Computed values

Compound	Symmetry	System	Functional	Remark	Result	experimental value
beta-quartz SiO₂	-	-	rigid-ion Morse (force field)	-	volume 14 Å³ per atom	volume 13.23 Å³/atom (diffraction)
monoclinic CsAgAu₂Se₂	#15	-	DFT-r2SCAN	-	volume 32 Å³ per atom	-
orthorhombic Mo₃CAs	#63	-	DFT-PBEsol	-	energy of formation -0.2 eV per atom	-
hexagonal YHgPb	#186	-	DFT-PBEsol	-	bulk modulus 60 GPa	-
rhombohedral TiSHCl	#160	under biaxial strain of +0.8% in the (0001) plane	HSE06+D3	-	mean electron mass 1.85 electron masses	-
Pb2SnSiP4	I-4	-	MS0	-	volume 25 Å³ per atom	-
D022 NbPd₃	-	under biaxial strain of +2.4% in the (001) plane	DFT-r2SCAN	-	volume 16 Å³ per atom	unstrained NbPd3 (I4/mmm): volume 14.90 Å³/atom (diffraction)
Al	-	-	vdW-DF-cx	-	elastic constant C44 34.61 GPa; Poisson's ratio (Hill average) 0.331; longitudinal speed of sound in a polycrystal 6.779 km/s; transverse speed of sound in a polycrystal 3.406 km/s; elastic Debye temperature 447.2 K	C44 28.5 GPa (fcc), Poisson's ratio 0.34 (bulk), longitudinal speed of sound 6320 m/s (acoustic wave velocities), transverse speed of sound 3.04 km/s (298 K), Debye temperature 390 K (fcc, calorimetric, approximate)
Pb3HgS4	P4/mmm	-	PET-OMAD-S (machine-learned potential)	-	bulk modulus 55 GPa	-
triclinic C₁₆H₁₀ZnN₄O₂	#2	P = 2 GPa	PET-OMAD-S+D3(BJ) (machine-learned potential)	-	lowest optical phonon at the zone centre (negative if imaginary) -51.74 cm⁻¹	-
orthorhombic Co₆PtNi	#25	-	DFT-r2SCAN	-	energy of formation 0.0 eV per atom	-
HfTiNbSn	P4mm	-1.6% biaxial strain in the (001) plane	DFT-r2SCAN	-	lattice constant a 3.458 Å; lattice constant c 6.417 Å; density 9.475 g/cm³; mean distance to the nearest neighbour 2.877 Å; shortest distance from Sn to its first shell of neighbours 2.924 Å; longest distance from Sn to its first shell of neighbours 3.458 Å	-
BaNiBr6	R-3m	-	PET-OMAD-S (machine-learned potential)	-	bulk modulus 26 GPa	-
trigonal AgAuNiSn	#156	P = 2.5 GPa	PBEsol+DMFT	-	largest lasting moment of a d shell in the paramagnet 0.049 μB; largest instantaneous moment of a d shell 0.943 μB; mass enhancement of the quasiparticles 1.212	-
cubic Fe₃Si	#225	ferromagnetic order	DFT-PBEsol	-	density of states within about 0.4 eV of the Fermi level 0.921 states/eV per atom; spin polarisation near the Fermi level 15.95 %; largest spin moment on one atom 2.468 μB	Fe3Si (DO3 ordered, Fm-3m): ordered moment 1.35 μB (for Fe, polarized neutron diffraction)
trigonal Pb₅SnS₃Te₃	#156	-1.2% [0001] uniaxial strain	DFT-HSE06	-	computed band gap 0.7 eV	-
cubic SrTiO₃	#221	-	DFT (LDA)	-	mean electron mass 0.52 electron masses	electron mass 1.3 m_e (density-of-states, degenerate n-type, Schottky barrier tunnelling)
VPd5	Cmmm	-	PET-OMat-S (machine-learned potential)	without LO-TO splitting	top optical phonon 214 cm⁻¹	-
HfZrSi4C6	Cm	+2% biaxial strain in the (001) plane	M06-SX	-	computed smallest direct gap 1.372 eV	-
Ga3AlNP3	Pmm2	on the lattice of Ga3AlNAs3	HSEsol	-	computed smallest direct gap 1.167 eV	-
tetragonal CrAg₃	#139	-	DFT-PBEsol	-	density 9.537 g/cm³; mean distance to the nearest neighbour 2.838 Å; lattice constant a 4.043 Å; lattice constant c 16.01 Å; mean distance from the Ag site to its 12 nearest neighbours 2.849 Å	-
cubic TaCoNiGa	#216	with the lattice vectors of TaCoNiAl	DFT-r2SCAN	-	density of states within about 0.2 eV of the Fermi level 0.655 states/eV per atom; mean Fermi velocity 2.947 10⁵ m/s; spin polarisation near the Fermi level -62.96 %; elastic constant C11 199.2 GPa; elastic constant C12 215.6 GPa; elastic constant C44 124.1 GPa	-
HfRhIn5	P4/mmm	-	DFT-r2SCAN	-	reflectance at 589 nm 53.96 %; refractive index at 589 nm 3.322; extinction coefficient at 589 nm 3.191; refractive index at 193 nm 0.982; extinction coefficient at 193 nm 2.450	-
tetragonal ordered ZnS₀.₈Te₀.₂	#82	-	r2SCAN+rVV10	doubtful: it includes the strain energy of another functional's geometry	energy of formation -0.9 eV per atom	-
La2GeI2	R-3m	at 6 GPa	DFT-HSE06	-	computed band gap 0.4 eV	-
cubic Ba₄Al₆O₁₂Te	#217	-	MN15-L	-	computed band gap 2.5 eV	-
tetragonal CdZrN₂	#141	-	PET-MAD-S 1.6 (machine-learned potential)	-	elastic constant C44 97.75 GPa; Poisson's ratio (Hill average) 0.290; longitudinal speed of sound in a polycrystal 6.233 km/s; transverse speed of sound in a polycrystal 3.391 km/s; elastic Debye temperature 479.4 K	-
cubic Pb₆SiO₈	#216	-	DFT-PBEsol	-	hole mass (harmonic mean over directions) 2.077 m_e	-
tetragonal CaNiO₂	#123	P = 8 GPa	PBEsol+SOC	doubtful	largest spin moment on one atom 0.323 μB	-
Pb3Hg3S2Se4	Cm	-	mBJ	-	mean electron mass 0.41 electron masses	-
monoclinic SrTaH₇	#11	P = 9 GPa	DFT-HSE06	-	volume 9 Å³ per atom	-
rhombohedral InGaAl₅P₇	#160	under biaxial strain of +2% in the (0001) plane, other dimensions fixed	DFT-HSE06	-	computed band gap 2.0 eV	-